First-principles data

r²SCAN+U predicts that CoCrB2O6 (C2/c) has a volume of 8.3 Å³ per atom.

r²SCAN+rVV10 gives AgCuHgSnTe4(213) surface (I-4) a surface energy of 0.45 J/m².

DFT (PBEsol) predicts that WAlGe (tungsten aluminum germanide) (P3212) has a shear modulus of 123 GPa and a Young's modulus of 302 GPa.

DFT (r2SCAN) predicts that Ti2WB2C2 (R-3m) has a net magnetic moment of 0.00 μB per atom.

HSE06 with spin-orbit coupling where it matters gives GaSiSe (R-3m) (carriers: electrons) a mean electron effective mass of 0.18 electron masses.

DFT (r2SCAN) gives KNbO2F2(010) surface (Pbcm) a surface energy of 0.29 J/m².

DFT (r2SCAN) predicts that Y2GaSiI2 (P3m1) has a width of the hyperbolic range of photon energy of 0.43 eV, a chroma C* of 9, a lightness L* of 63, a redness a* of -6, a yellowness b* of -7 and a least plasma energy over polarisations of 0.30 eV.

r²SCAN, of the electrons alone, at long wavelengths gives Ba5In4Sb6 (barium indium antimonide) (Pmmn) a birefringence of 0.147 and a refractive index of 3.498.

DFT (PBEsol) gives TiNiPb (P-4m2) a shear modulus of 56 GPa and a Young's modulus of 146 GPa.

r²SCAN+U predicts that delafossite CuRhO2 (R-3m) has a calculated least direct gap of 1.45 eV and a calculated band gap with spin-orbit coupling of 1.16 eV. Experiment gives it an optical gap of 1.9 eV (roughly, at an unstated temperature, by diffuse reflectance, on a powder).

hybrid DFT (HSE06) gives Sr3TiGeO7 (I4mm) a calculated band gap of 3.42 eV.

DFT (r2SCAN) predicts that Hf3S4 (hafnium sulfide) (Pm-3m) has a net magnetic moment of 0.00 μB per atom.

r²SCAN+rVV10 predicts that Si3As4O12 (P1) has a volume of 14.3 Å³ per atom.

DFT (r2SCAN) gives LaMg2N2 (lanthanum magnesium nitride) (P-3m1) a least plasma energy over polarisations of 0.45 eV, a ratio of the second-greatest to the greatest of the three principal plasma energies of 1, a share of sunlight that a flat surface absorbs of 59 %, a transmittance of daylight through a film 10 nm thick of 79 %, a plasmonic quality −ε1/ε2 at 633 nm of 0.00 and a reflectance at 633 nm of 24 %.

DFT (r2SCAN) gives the (11-20) face of Li5Ag4Sb3 (lithium silver antimonide) (P3m1) a surface energy of 0.50 J/m².

r²SCAN+U predicts that Li2Cu6Ti3GeO12 (P-1) has a static dielectric constant of 16.3.